r2SCAN meta-GGA predicts that BaTeO₃ (barium tellurite) (space group P4₁) has a volume of 18.8 Å³ per atom. As measured, BaTeO3 (P21/m) has a volume of 18.76 Å³/atom (diffraction). r2SCAN meta-GGA gives Ti₄Ta₂C₅ (space group C2/m) a volume of 11.4 Å³ per atom. r2SCAN meta-GGA gives InWO₄ (space group Pnma) a volume of 16.5 Å³ per atom. r2SCAN meta-GGA gives reidite (zirconium orthosilicate) (space group I4₁/a) a volume of 9.9 Å³ per atom. In the lab, ZrSiO4 (I41/a) shows a volume of 10.09 Å³/atom (diffraction).